Ag3AsSe3 (R3c): calculated and measured properties

Formation energy. Calculations give -0.096 eV/atom with DFT (PBE), -0.126 eV/atom with r2SCAN+D4, -0.136 eV/atom with r2SCAN meta-GGA, -0.115 eV/atom with r2SCAN+rVV10, -0.099 eV/atom with SevenNet-l3i5 (machine-learned potential), -0.106 eV/atom with MACE-MPA-0 (machine-learned potential), -0.106 eV/atom with SCAN, -0.04 eV/atom with DFT (PBEsol) and -0.06 eV/atom with SevenNet-l3i5+D3(BJ) (machine-learned potential). Experiment gives -101.8 kJ/mol, or -0.1507 eV/atom (formation enthalpy, powder, 298 K, EMF with solid electrolyte) and -102 kJ/mol, or -0.151 eV per atom (formation enthalpy, at 298 K, by electromotive force measurements).